{"compound": "CdSnPAs", "space_group": "I212121", "system": "+2% biaxial strain in the (100) plane", "method": "r²SCAN+D3(BJ)-ATM", "strain energy [meV/atom]": 5.016, "mean biaxial stress (tension positive) [GPa]": 1.486}
{"compound": "trigonal Al3P2As", "space_group": "P3m1, trigonal", "method": "DFT-HSE06", "theoretical smallest valence-to-conduction band gap at the same k-point [eV]": 3.275, "directionally averaged hole effective mass (harmonic mean) [m₀]": 0.322}
{"compound": "trigonal Lu2O2S", "space_group": "P-3m1, trigonal", "method": "DFT-PBEsol", "E_form [eV per atom]": -3.2}
{"compound": "TaV3In2C2", "space_group": "P3m1", "method": "DFT-r2SCAN", "bulk resistivity at room temperature [μΩ·cm]": 39}
{"compound": "rhombohedral Ti-V-Mo compound Ti2VMo2", "space_group": "R-3m, rhombohedral", "method": "DFT-PBEsol", "density of states within about 0.2 eV of the Fermi energy [states/eV per atom]": 1.267, "polycrystalline shear modulus in the Voigt-Reuss-Hill approximation [GPa]": 53.47, "VRH-averaged elastic modulus E [GPa]": 146.2, "C11 [GPa]": 248.2, "C12 [GPa]": 155.7, "C13 [GPa]": 142.5}
{"compound": "orthorhombic Mn2Fe2HfZrSi4", "space_group": "C222, orthorhombic", "method": "AM05", "density of states within about 0.2 eV of the Fermi energy [states/eV per atom]": 0.732, "electron spin polarization in an energy window around EF [%]": -31.46, "largest local magnetic moment (spin contribution) [Bohr magnetons]": 2.266}
{"compound": "MgZn2Al2O6", "space_group": "R3m", "method": "r²SCAN+D3(BJ)", "average electron effective mass [m₀]": 0.33}
{"compound": "orthorhombic potassium lithium titanium sulfide K2Li2TiS4", "space_group": "C222, orthorhombic", "method": "r²SCAN+D3(BJ)+SOC", "remark": "doubtful", "average electron effective mass [m₀]": 1.90}
{"compound": "Y2SbSe", "space_group": "R-3m", "method": "PET-OMat-S (machine-learned potential)", "minimum optical phonon frequency ω_min at the Γ point (imaginary modes negative) [cm⁻¹]": 117.0}
{"compound": "cubic Mn-Ru-Ni-Al compound MnRuNiAl", "space_group": "F-43m, cubic", "system": "+1.5% uniaxial deformation along [001]", "method": "DFT-HSE06", "total magnetic moment per atom [Bohr magnetons per atom]": 1.1}
{"compound": "LiAgPb2I6", "space_group": "R3", "system": "at 6 GPa", "method": "mBEEF", "mean atomic volume [Å^3/atom]": 32}
{"compound": "Cu2CdGeTe4", "space_group": "I-42m", "method": "r²SCAN+rVV10", "mean atomic volume [Å^3/atom]": 28}
{"compound": "trigonal gold silver chloride AuAgCl6", "space_group": "P312, trigonal", "method": "DFT-r2SCAN", "ρ [g/cm³]": 4.529, "⟨dNN⟩ [Å]": 2.409, "lattice parameter along the a axis [Å]": 6.125, "cell length c [Å]": 5.840}
{"compound": "rhombohedral cadmium zinc sulfide CdZn3S4", "space_group": "R3m, rhombohedral", "experiment": "Cd0.25Zn0.75S (alloy, P63mc): band gap 3.2 eV (film, optical absorption)", "method": "GW (G0W0@r²SCAN)", "theoretical energy gap [eV]": 2.8}
{"compound": "orthorhombic Au-Ag compound AuAg4", "space_group": "Immm, orthorhombic", "method": "DFT-r2SCAN", "density of states within about 0.2 eV of the Fermi energy [states/eV per atom]": 0.237}
{"compound": "tetragonal Ba-Sr-Cd compound BaSr2Cd", "space_group": "I4/mmm, tetragonal", "method": "PET-OMat-S (machine-learned potential)", "E_form [eV per atom]": -0.2}
{"compound": "AlIn3Se4", "space_group": "Pm-3m", "method": "DFT-PBEsol", "E_form [eV per atom]": -0.4}
{"compound": "gamma-Y2Si2O7", "space_group": "P21/c", "experiment": "Y2Si2O7 (phase not stated): refractive index 1.738 (at 589 nm, middle principal value)", "method": "HSE06+BSE", "real part of the complex refractive index at 589 nm with excitonic effects": 1.828}
{"compound": "trigonal lithium lutetium scandium sulfide Li3Lu2ScS6", "space_group": "P-31m, trigonal", "method": "DFT-PBEsol", "directionally averaged hole effective mass (harmonic mean) [m₀]": 0.470, "polycrystalline shear modulus in the Voigt-Reuss-Hill approximation [GPa]": 34.86, "VRH-averaged elastic modulus E [GPa]": 85.66, "C11 [GPa]": 130.6, "C12 [GPa]": 36.46}
{"compound": "hexagonal lithium cadmium arsenide LiCdAs", "space_group": "P6_3mc, hexagonal", "method": "DFT-PBEsol", "minimum optical phonon frequency ω_min at the Γ point (imaginary modes negative) [cm⁻¹]": 52.93}
{"compound": "GaAl6BN8", "space_group": "P-4m2", "system": "+1% biaxial strain in the (001) plane", "method": "PET-OMat-S (machine-learned potential)", "mean atomic volume [Å^3/atom]": 10}
{"compound": "Sr5Sb2OTe", "space_group": "P4/mmm", "system": "on the lattice of Ba5Sb2OTe", "method": "SevenNet-0 (machine-learned potential)", "remark": "without LO-TO splitting", "highest-frequency Γ mode without LO–TO splitting [cm⁻¹]": 193}
{"compound": "tetragonal rubidium hafnium bromide Rb2HfBr6", "space_group": "I4/m, tetragonal", "method": "DFT-HSE06", "theoretical smallest valence-to-conduction band gap at the same k-point [eV]": 4.371}
{"compound": "tetragonal zirconium tin germanide Zr8SnGe3", "space_group": "I4mm, tetragonal", "method": "PET-OMat-S (machine-learned potential)", "bulk modulus B [GPa]": 111}